DFT results

mTASK gives SbAs$_2$P$_9$ [P1] a D(E) averaged from about 0.4 eV below to about 0.4 eV above E$_F$ of 0.131 states/eV per atom.

Experiment gives MgV2O4 (Fd-3m) an ordered moment of 0.47 μB (for V, the component along c, at a low temperature, by neutron diffraction, on a single crystal). MS-B86bl gives spinel MgV2O4 [Fd-3m] (+1.6% uniaxial strain along [001]) (remark: not the ground state) a D(E) averaged from about 0.4 eV below to about 0.4 eV above E$_F$ of 0.479 states/eV per atom, a spin polarization around the Fermi energy of 99.48 % and a maximum local spin moment of 1.860 Bohr magnetons.

r2SCAN meta-GGA gives Ca$_2$Au$_2$Ag$_2$Si$_3$Ge [C2] a D(E) averaged from about 0.4 eV below to about 0.4 eV above E$_F$ of 0.275 states/eV per atom, a highest phonon frequency at q = 0 for the cell used in the calculation of 448.1 cm⁻¹ and a mixing energy relative to CaAuAgGe$_2$ and CaAuAgSi$_2$ in the I$\bar{4}$m2 structure of -0.617 meV atom⁻¹.

Measurements on unstrained MnPd (CuAuI type, P4/mmm) find an ordered moment of 4.4 μB (for Mn, 298 K, neutron diffraction). v2-sregTM predicts that L10 MnPd (+3% uniaxial deformation along [001]) has a D(E) averaged from about 0.4 eV below to about 0.4 eV above E$_F$ of 0.430 states/eV per atom and a maximum local spin moment of 3.900 Bohr magnetons.

HSE06 hybrid DFT predicts that Mg2CoZnCu2 [C2/m, monoclinic] has a D(E) averaged from about 0.4 eV below to about 0.4 eV above E$_F$ of 0.316 states/eV per atom, a VRH shear modulus G of 41.55 GPa, a polycrystalline Young's modulus (Hill) of 109.0 GPa, a highest phonon frequency at q = 0 for the cell used in the calculation of 308.3 cm⁻¹, a mixing energy relative to Mg$_2$CoZn$_3$ and Mg$_2$CoCu$_3$ in the R$\bar{3}$m structure of -39.40 meV atom⁻¹ and a ν$_H$ of 0.312.

r2SCAN meta-GGA predicts that La3Y2LuSb3As3 [Cm] has a D(E) averaged from about 0.4 eV below to about 0.4 eV above E$_F$ of 0.119 states/eV per atom.

DFT (PBEsol) predicts that GdIr$_2$Si$_2$ [I4/mmm] has a D(E) averaged from about 0.4 eV below to about 0.4 eV above E$_F$ of 0.363 states/eV per atom and a maximum local spin moment of 7.019 Bohr magnetons.

HISS gives HfTa3Ga4Sb4 [I4mm] a D(E) averaged from about 0.4 eV below to about 0.4 eV above E$_F$ of 0.373 states/eV per atom.

HISS gives Al$_2$Pt [I4/mcm] (keeping the Al$_2$Cu lattice) a D(E) averaged from about 0.4 eV below to about 0.4 eV above E$_F$ of 0.254 states/eV per atom.

HISS predicts that Pb5Si3 [Amm2] has a D(E) averaged from about 0.4 eV below to about 0.4 eV above E$_F$ of 0.325 states/eV per atom.

r2SCAN+SOC predicts that Y$_3$Ag [P4/mmm] has a D(E) averaged from about 0.4 eV below to about 0.4 eV above E$_F$ of 1.350 states/eV per atom.

r2SCAN+rVV10 gives Zr$_2$VWCo$_2$Si$_4$ [C222] a D(E) averaged from about 0.4 eV below to about 0.4 eV above E$_F$ of 0.607 states/eV per atom, a spin polarization around the Fermi energy of 4.42 %, a maximum local spin moment of 1.410 Bohr magnetons and a mixing energy relative to ZrWCoSi$_2$ and ZrVCoSi$_2$ in the I$\bar{4}$m2 structure of 5.047 meV atom⁻¹.